First-principles data

Compound & Symmetry & System & Method & Remark & Result & expt. \\
\hline
RbZn2Cl5 & C2 & - & DFT-HSE06 & doubtful & hole mass (harmonic mean over directions) 2.112 m_e & - \\
Ag2PbMo2O8 & R-3m & - & AM05 & - & hole mass (harmonic mean over directions) 0.813 m_e & - \\
foordite (SnNb2O6) & - & [100] axis strained uniaxially by -2.4% & DFT-r2SCAN & - & longest distance from O to its first shell of neighbours 2.221 Å; mean transverse strain 0.612 % & - \\
BSe & R-3m, No. 166 & at a pressure of 4 GPa & HSE06+D3 & - & mean electron effective mass 0.32 electron masses & - \\
Nb3Pd2 & I4/mmm & - & PET-OMAD-S (machine-learned potential) & without LO-TO splitting & highest zone-center phonon frequency 222 cm⁻¹ & - \\
IrCo5Ni4 & P3m1, No. 156 & - & MACE-MPA-0 (machine-learned potential) & - & volume 11.5 Å³ per atom & - \\
In2AlP2As & P3m1, No. 156 & biaxial ε_∥ = -0.8%, (0001) plane & DFT-HSE06 & - & calculated band gap 1.41 eV & - \\
V3C2 & Cmcm & - & HISS & - & density of states within about 0.2 eV of the Fermi level 0.275 states/eV per atom & - \\
HoSCl & Pmmn, No. 59 & - & CHGNet 0.3.0+D3(BJ) (machine-learned potential) & - & shear modulus (Hill average) 10.00 GPa; Young's modulus (Hill average) 26.06 GPa; Poisson's ratio (Hill average) 0.303 & - \\
BaLa4Y4 & I4/mmm, No. 139 & - & PET-OMat-S (machine-learned potential) & - & bulk modulus 25 GPa & - \\
InAl3STe5 & Cm, No. 8 & at a pressure of 4.5 GPa & r²SCAN+rVV10 & - & calculated smallest direct gap 0.769 eV & - \\
Na2SnH5F & I4mm & - & DFT (LDA) & - & density of states within about 0.2 eV of the Fermi level 0.034 states/eV per atom & - \\
Lu2O3 & Cmcm, No. 63 & - & PET-MAD-S 1.6+D3(BJ) (machine-learned potential) & - & volume 12.4 Å³ per atom & Lu2O3 (I213): volume = 14.02 Å³/atom (diffraction) \\
LaNiRhSn2 & P4/nmm & -4.5% biaxial strain in the (001) plane & DFT-r2SCAN & - & volume 20.1 Å³ per atom & - \\
Cs2KAgF6 & Fm-3m & - & SevenNet-0 (machine-learned potential) & doubtful: the cell is unstable against strain in DFT & shear modulus (Hill average) 12.31 GPa; Young's modulus (Hill average) 32.39 GPa; elastic constant C11 54.79 GPa; elastic constant C12 16.45 GPa; elastic constant C44 9.09 GPa; Poisson's ratio (Hill average) 0.315 & - \\
K3NiO2 & P42/mnm & - & rSCAN & - & largest spin moment on one atom 0.848 μB & - \\
Ag2ZnSiS2Te2 & C2 & - & WC & - & calculated smallest direct gap 0.594 eV & - \\
V2Pt3Zn & P4/mmm, No. 123 & biaxial ε_∥ = +0.8%, (110) plane & PET-OMat-S (machine-learned potential) & - & energy relative to the unstrained cell 1.552 meV/atom; mean in-plane stress, positive in tension 2.108 GPa & - \\
Hf5Pb & Cmmm & - & PET-MAD-S 1.6 (machine-learned potential) & - & volume 22.3 Å³ per atom & - \\
rock-salt SnSe & Fm-3m & +0.75% biaxial strain in the (111) plane & rMS-RPBEl & - & volume 27.6 Å³ per atom & unstrained SnSe (Fm-3m): volume = 27.27 Å³/atom (diffraction) \\
Nb6Cu7 & R-3m & - & PET-OMat-S (machine-learned potential) & - & bulk modulus 158 GPa & - \\
Ti6In2O & P-3m1, No. 164 & P-3m1 symmetry prior to optimization & DFT-r2SCAN & - & formation energy -0.85 eV per atom & - \\
CoRu2Ni & P4/mmm, No. 123 & - & DFT-PBEsol & doubtful & magnetocrystalline anisotropy (positive for an easy axis) -0.020 meV/atom; magnetocrystalline anisotropy per volume (positive for an easy axis) -0.265 MJ/m³ & - \\
NiPt3O8 & P-3m1, No. 164 & biaxial ε_∥ = +2.25%, (0001) plane & rev-vdW-DF2 & - & hole mass (harmonic mean over directions) 2.728 m_e; energy relative to the unstrained cell 13.41 meV/atom; mean in-plane stress, positive in tension 8.472 GPa & - \\
Bi2O2S & Pnnm, No. 58 & biaxial ε_∥ = +0.5%, (100) plane & DFT-r2SCAN & - & mean electron effective mass 0.22 electron masses & - \\
Be4CdSe2Te3 & R3m, No. 160 & - & DFT-PBEsol & - & formation energy -0.45 eV per atom & - \\
CsNbCl3 & P63/mmc, No. 194 & same cell size and shape as CsVCl3 & PBEsol+SOC & doubtful: the k-mesh, or the interpolation on it, may be too coarse & density of states within about 0.2 eV of the Fermi level 0.606 states/eV per atom & - \\
Co2AlSn2 & P-3m1, No. 164 & - & DFT-HSE06 & - & density of states within about 0.2 eV of the Fermi level 0.240 states/eV per atom; shear modulus (Hill average) 72.74 GPa; Young's modulus (Hill average) 187.4 GPa; elastic constant C11 230.6 GPa; elastic constant C12 100.3 GPa; elastic constant C13 101.5 GPa & - \\
NaHgSe & C2/m, No. 12 & - & DFT-PBEsol & - & elastic Debye temperature 92.81 K & - \\
Fe3GaCd2 & P4/mmm & on the lattice of Fe3GaAl2 & DFT (LDA) & - & calculated band gap 0.00 eV & - \\
MoReSe4 & - & sheet & DFT-r2SCAN & - & work function 4.42 eV & - \\
wurtzite-stannite Cu2CdGeS4 & Pmn21 & +1.6% uniaxial strain along [001] & DFT-r2SCAN & - & mean electron effective mass 0.15 electron masses & - \\